orthorhombic ordered Mg$_{0.5}$Zn$_{0.5}$O in Pmm2, P$\bar{4}$m2 atomic arrangement; DFT (r2SCAN); ρ 4.276 g cm⁻³; mean NN distance 1.967 angstrom
trigonal ordered In$_{0.5}$Ga$_{0.5}$P$_{0.5}$As$_{0.5}$ in P3m1, under +5.4% shear between [1$\bar{1}$00] and [11$\bar{2}$0]; GFN1-xTB (tight binding); strain energy per atom 6.069 meV atom⁻¹; shearing stress 1.488 GPa
ZrSSe, freestanding sheet; PW91 (remark: doubtful); electron affinity (EA) 5.14 eV
hexagonal CuMg$_4$As$_3$ in P$\bar{6}$m2; PET-OMAD-S (machine-learned potential); average volume per atom 21.1 Å³/atom
hexagonal SnSSe in P6$_3$mc; DFT (r2SCAN); DOS near E$_F$ (about ±0.2 eV) 0.337 states/eV per atom
monoclinic ordered Mg$_{0.75}$Zn$_{0.25}$O in C2/m; rigid-ion Morse (force field); average volume per atom 9.4 Å³/atom
simple cubic Bi in Pm-3m; DFT (PBEsol); average volume per atom 33.5 Å³/atom; vs measured: Bi (R-3m): volume = 34.99 Å³/atom (4 K, diffraction)
spinel Co$_3$S$_4$; DFT (PBE); unit-cell edge length a 9.288 angstrom; ρ 5.058 g cm⁻³; mean NN distance 2.164 angstrom; vs measured: a = 9.401 Å (linnaeite, spinel type, 298 K, X-ray diffraction), density = 4.8772 g/cm³ (linnaeite, spinel type, 298 K, X-ray diffraction)
tetragonal ordered Ba$_{0.5}$Sr$_{0.5}$RuO$_3$ in P4/mmm, -1% (100) biaxial strain; DFT (PBEsol); length of lattice vector c 7.820 angstrom; ρ 7.122 g cm⁻³; mean NN distance 2.118 angstrom; shortest Sr–X distance (X in the first shell) 2.706 angstrom; largest Sr–ligand distance in the first coordination shell 2.793 angstrom; lattice strain Δd/d$_0$ of the (100) planes 0.771 %
tetragonal Fe$_4$Co$_3$Ni in P4/mmm, P4/mmm-ordered, unlike-pair fraction 50%; DFT (PBE); magnetization M 2.13 μ_B/atom
tetragonal MnCoNi$_6$ in P4/mmm, ε_[110] = -1%, uniaxial; DFT (PBEsol); average transverse strain 0.269 %
CsPbFBr2 in P4/mmm; DFT (PBE); average volume per atom 36.0 Å³/atom
hexagonal Pd$_2$AuNiGe$_2$ in P$\bar{6}$m2; DFT (LDA) (remark: doubtful: it includes the strain energy of another functional's geometry); formation energy from the elements -0.14 eV atom⁻¹
trigonal ordered Mg$_{0.5}$Cd$_{0.25}$Zn$_{0.25}$O in P3m1, +1.2% (11$\bar{2}$0) biaxial strain; HSE06@PBE; theoretical minimum direct energy gap 2.080 eV
orthorhombic SrCaTiSnO$_6$ in Pmmm; DFT (r2SCAN) (remark: doubtful); average electron effective mass 1.84 m₀
RbMnTe2 in I-4m2, +1.5% biaxial strain in the (001) plane; DFT (PBEsol); DOS near E$_F$ (about ±0.2 eV) 0.432 states/eV per atom; average Fermi velocity 3.786 10⁵ m/s; spin polarisation in the vicinity of the Fermi level 99.89 %; largest atomic spin magnetic moment 3.745 μB; direction-averaged in-plane stress σ$_{ip}$ (positive for tension) 0.222 GPa
cubic PbTiO3 in Pm-3m; DFT (PBE); lowest optical phonon frequency at Γ (imaginary shown as negative) -183.5 cm⁻¹; ⟨ε$_∞$⟩ 8.545; long-wavelength index of refraction (isotropic average) 2.923; n$_e$ − n$_o$ 0.000; vs measured: PbTiO3 (P4mm): electronic permittivity = 6.25, refractive index = 2.668 (ceramic, at 633 nm, 300 K, ellipsometry)
trigonal Fe$_3$Co$_{10}$Mn in P3m1; PET-OMat-S (machine-learned potential); lowest optical phonon frequency at Γ (imaginary shown as negative) 32.41 cm⁻¹
rock-salt TlCl in Fm-3m; DFT (PBE); average volume per atom 34.5 Å³/atom; vs measured: TlCl (Pm-3m): volume = 29.68 Å³/atom (diffraction)
B2 CoTi in Pm-3m; MACE-MPA-0 (machine-learned potential); shear modulus (VRH average) 41.60 GPa; Young's modulus (Voigt–Reuss–Hill average) 115.0 GPa; elastic stiffness coefficient c$_{11}$ 199.3 GPa; elastic stiffness coefficient c$_{12}$ 144.3 GPa; elastic stiffness coefficient c$_{44}$ 54.88 GPa; Poisson's ratio (Voigt–Reuss–Hill average) 0.382; vs measured: shear modulus = 54 GPa, Young's modulus = 143 GPa, C11 = 203 GPa (rectangular parallelepiped resonance), C12 = 129 GPa (rectangular parallelepiped resonance), C44 = 68 GPa (rectangular parallelepiped resonance)
zinc blende ZnS, -2.4% strain along the [110] axis, no transverse cell relaxation; RPBE; ⟨ε$_∞$⟩ 5.760; long-wavelength index of refraction (isotropic average) 2.400; vs measured: unstrained ZnS (cubic, F-43m): refractive index = 2.35 (at 633 nm, bulk); unstrained ZnS (zinc blende, F-43m): electronic permittivity = 5.1
ordered Sn$_{0.5}$Ge$_{0.5}$Bi$_2$Te$_4$, freestanding sheet, uniaxial strain of -1% in the sheet plane, transverse to the shortest primitive vector; DFT (PBEsol) (remark: doubtful: the gap is so narrow that the bands may be inverted); harmonic average of the effective mass of holes over crystal directions 0.337 m₀
trigonal ordered Ta$_{0.75}$Nb$_{0.25}$N in P3m1; LAK; theoretical VBM–CBM gap 0.00 eV
trigonal ordered MoSe$_{0.25}$Te$_{1.75}$ in P3m1, ε_[1$\bar{1}$00] = +0.5%, uniaxial; DFT (PBEsol); theoretical minimum direct energy gap 0.604 eV